Q: What does r²SCAN give for MoNbSeTe3 in P3m1, #156 (remark: doubtful: it includes the strain energy of another functional's geometry)?
A: The ΔHf is -0.5 eV per atom.

Q: What does GGA-PBEsol give for HgCdAsBr in R3m, #160 (remark: without LO-TO splitting)?
A: The highest optical phonon frequency at Γ is 196 cm⁻¹.

Task: estimate the GGA-PBEsol result for beta-K2SO4-type Ba2SiO4.
Answer: a 7.457 angstrom, lattice constant b 5.754 angstrom, cell length c 10.20 angstrom, crystal density 5.569 g cm⁻³, average nearest-neighbor distance 1.926 angstrom and longest Ba bond length in the first coordination shell 2.839 angstrom
In the lab, Ba2SiO4 (Pnma) shows a = 7.507, b = 5.811, c = 10.22 Å (powder XRD, on the paper's own axes) and a density of 5.4 g/cm³.

Q: What does SCAN give for ordered Sn0.875Si0.125 in P3m1, #156 (-1.5% (0001) biaxial strain)?
A: The strain energy per atom is 5.093 meV/atom and the average in-plane stress (tensile positive) is -1.664 GPa.

Task: estimate the GGA-PBEsol result for CoSe in P63/mmc, #194 (-3.6% strain along [0001], no Poisson relaxation).
Answer: theoretical band-gap energy 0.0 eV

Task: estimate the PBE+U result for V6SnPb2O18 in R3m, #160.
Answer: a 10.04 angstrom and cell length c 12.23 angstrom

Task: estimate the GGA-PBEsol result for CsF in Pm-3m, #221 (in the TlF lattice).
Answer: average nearest-neighbor distance 2.881 angstrom and mean distance d_avg of the 8 nearest atoms from the Cs site 2.881 angstrom

Task: estimate the r2SCAN+D4 result for NaI in I41/amd, #141.
Answer: energy relative to the rock-salt phase 133.5 meV/atom

Q: What does GGA-PBE give for ordered Hf0.2Zr0.4Ti0.4N in I4/mmm, #139 (+1.2% (110) biaxial strain)?
A: The theoretical band-gap energy is 0.0 eV.

Task: estimate the GGA-PBEsol result for ScAlO3 in R3c.
Answer: directional harmonic mean hole mass ⟨1/mh*⟩⁻¹ 1.062 m_e

Task: estimate the PBE+D3(BJ) result for ordered In0.6Al0.4P in R3m, #160 (under uniaxial strain of +0.8% in the [0001] direction).
Answer: theoretical Eg^dir 1.182 eV
In experiments on In0.6Al0.4P (alloy, P63mc), the band gap is 2.23 eV (nanostructure, 300 K, photoluminescence).

Q: What does GGA-PBE give for WReO6 in P4/mmm (+1.5% biaxial strain in the (110) plane)?
A: The strain perpendicular to the (110) plane is -1.153 %.

Task: estimate the r2SCAN+D3(BJ) result for wurtzite AlSb (-1.5% (0001) biaxial strain).
Answer: theoretical band-gap energy 1.3 eV
In experiments on unstrained AlSb (sphalerite, F-43m), the band gap is 1.6 eV (298 K).

Q: What does PBEsol+U give for VNbO4 in P2/m, #10 (remark: not the ground state)?
A: The D(E) averaged from about 0.4 eV below to about 0.4 eV above EF is 0.340 states/eV per atom and the maximum site-projected spin moment is 1.771 μB.

Q: What does GGA-PBEsol give for NbZrHf2O8 in Pmm2, #25?
A: The longest O bond length in the first coordination shell is 2.603 angstrom.

Q: What does GGA-PBEsol give for MgZnSn2O6 in R3 (+2% biaxial strain in the (0001) plane, other dimensions held)?
A: The average nearest-neighbor distance is 2.062 angstrom, the min. Zn–1NN distance is 2.057 angstrom and the longest Zn bond length in the first coordination shell is 2.057 angstrom.

Task: estimate the PET-OMat-S (machine-learned potential) result for AlTc2 in I4/mmm, #139.
Answer: ΔHf -0.4 eV per atom

Q: What does LAK give for ZrNbSr2O6 in P4/mmm, #123?
A: The D(E) averaged from about 0.2 eV below to about 0.2 eV above EF is 0.228 states/eV per atom.

Task: estimate the r²SCAN result for WTiC in P3m1, #156 (at 2.5 GPa) (remark: without LO-TO splitting).
Answer: highest optical phonon frequency at Γ 686 cm⁻¹

Task: estimate the SevenNet-l3i5 (machine-learned potential) result for W2Re in Fmmm.
Answer: cell volume per atom 16 Å³/atom

Task: estimate the EAM (force field) result for NiCu3 in Pm-3m.
Answer: bulk modulus K 133 GPa

Q: What does HSE06@PBE give for ordered Sn0.75Ge0.25O2 in Immm, #71 (+1.5% (100) biaxial strain)?
A: The theoretical band-gap energy is 2.6 eV.

Q: What does PBE+D3(BJ) give for ordered GeS0.25Se1.75 in C2, #5?
A: The theoretical Eg^dir is 1.906 eV.

Task: estimate the LDA result for Mg3SiGe2N6 in P31m, #157 (P31m-type order, 33% pairs of dissimilar atoms) (remark: doubtful: it includes the strain energy of another functional's geometry).
Answer: ΔE relative to the P31m ordered structure (67% unlike pairs) 7.771 meV/atom